Calculated properties

Compound & Symmetry & System & measured & Functional & Remark & Result \\
\hline
GePdTi & P-62m & +2.4% biaxial strain in the (0001) plane & unstrained GePdTi (P-62m): volume 15.52 Å³/atom (293 K, diffraction) & PBEsol & - & volume 15.4 Å³ per atom \\
BePRb & P-6m2 & - & - & mTASK & - & electron effective mass 0.47 electron masses \\
AgC2CuN2O2 & C2/m & - & - & LDA+U & doubtful: it includes the strain energy of another functional's geometry & energy of mixing from AgNCO and CuNCO in the Cmcm structure 10.39 meV/atom \\
GeSSb4Te6 & P-3m1 & - & - & rVV10 & - & lowest optical phonon at the zone centre (negative if imaginary) 14.70 cm⁻¹ \\
Ba2Ga2O5 & C2/m & on the lattice of Ba2In2O5 & - & r²SCAN+D3(BJ)-ATM & - & computed smallest direct gap 2.198 eV \\
ordered Hf0.2Zr0.8S0.6Se1.4 & P3m1 & - & - & HSE06+D3(BJ) & - & computed band gap 0.82 eV \\
Ga2S4Sr & I422 & - & Ga2S4Sr (orthorhombic, Fddd): band gap 4.4 eV & HSE06 & - & computed band gap 3.87 eV \\
Pb3SeSn2Te4 & R-3m & - & - & PBEsol0 & - & computed band gap 1.00 eV \\
PdRuY2Zn & Imm2 & - & - & TM & doubtful: it includes the strain energy of another functional's geometry & formation energy -0.51 eV per atom \\
Ti2Se & P63/mmc & -3.6% biaxial strain in the (0001) plane, other dimensions held & - & HSE06 & without LO-TO splitting & highest zone-center phonon 374 cm⁻¹ \\
Ni3Pt & R-3m & - & Ni0.75Pt0.25 (alloy): saturation moment per atom 0.44 μB & PBEsol & - & magnetic moment 0.56 μB per atom \\
W2AuPd3 & Pmm2 & +0.8% uniaxial strain along [001] & - & LDA & - & density of states within about 0.2 eV of the Fermi level 0.536 states/eV per atom \\
wurtzite MgSe & - & - & - & r²SCAN & without LO-TO splitting & highest zone-center phonon 300 cm⁻¹ \\
AuSrZn3 & Fmm2 & - & - & HSE06 & - & density of states within about 0.4 eV of the Fermi level 0.436 states/eV per atom \\
CdZn3SeTe3 & Amm2 & - & - & r²SCAN+SOC & - & volume 28.6 Å³ per atom \\
ordered Mg0.5Hg0.5S & P3m1 & - & - & PBEsol & - & lowest optical phonon at the zone centre (negative if imaginary) 44.74 cm⁻¹ \\